With r²SCAN, we obtain for LaLuAl2O6 (Pmc21) a bulk modulus B0 of 203 GPa.
With r²SCAN, we obtain for Li2 Tm2 Zn15 (R3̄m) a bulk modulus B0 of 87 GPa.
Calculations on As1 K1 S2 (P2₁/c) (spin-paired calculation) with r2SCAN+rVV10 yield a bulk modulus B0 of 14 GPa.
Calculations on bismuth orthotantalate (BiTaO₄) (P2/c) with r²SCAN yield a bulk modulus B0 of 129 GPa.
Calculations on NaHoTiO4 (P-421m) with r²SCAN yield a bulk modulus B0 of 119 GPa.
When SiO2 (amorphous, fused quartz) is measured, the bulk modulus is 36.5 GPa (approximate). With r2SCAN+rVV10, we obtain for SiO2 (P21/c) a bulk modulus B0 of 30 GPa.
Calculations on S4 Si1 Tl4 (I4̄) with r2SCAN+rVV10 yield a bulk modulus B0 of 26 GPa.
Calculations on RaSrMg2S4 (Cm) with r2SCAN+rVV10 yield a bulk modulus B0 of 52 GPa.
With r2SCAN+rVV10, we obtain for RbKPt (P4/nmm) a bulk modulus B0 of 18 GPa.
Calculations on Nb5Ga13 (Cmmm) with r²SCAN yield a bulk modulus B0 of 138 GPa.
With r²SCAN, we obtain for Ba1 Cd1 Li2 Sb2 (P3m1) a bulk modulus B0 of 37 GPa.
With r²SCAN, we obtain for B4 Ca1 Ni4 (P4₂/nmc) a bulk modulus B0 of 202 GPa.
Calculations on lithium digermanate (Li₂Ge₂O₅) (P4/nmm) with r²SCAN yield a bulk modulus B0 of 115 GPa.
With r²SCAN, we obtain for MgHfZr (P4/nmm) a bulk modulus B0 of 72 GPa.
As measured, HgGa2S4 (I-4) has a bulk modulus of 48.1 GPa (defect chalcopyrite, powder, high-pressure experiment). Calculations on defect chalcopyrite mercury gallium sulfide with r2SCAN+rVV10 yield a bulk modulus B0 of 46 GPa.
With r²SCAN, we obtain for B2 Gd2 N4 Sr1 (Immm) a bulk modulus B0 of 139 GPa.